With HSE06@PBE, we obtain for In8GeSiO16 (P-1) (at 6 GPa) a calculated minimum direct band gap of 2.938 eV.
Calculations on InAl2P3 (Cmc21) (biaxially strained by -2.25% in the (001) plane, cell otherwise fixed) with HSE06@PBE yield a calculated minimum direct band gap of 2.858 eV.
Calculations on β-quartz SiO2 (+2.4% (0001) biaxial strain) with GGA-PBE yield a calculated minimum direct band gap of 5.751 eV. When unstrained SiO2 (P42/mnm) is measured, the optical gap is 8.75 eV (single crystal, 290 K, optical absorption threshold).
Calculations on Hf2ZrTiO8 (C222) (+0.8% uniaxial strain along [001]) with GGA-PBEsol yield a calculated minimum direct band gap of 3.038 eV.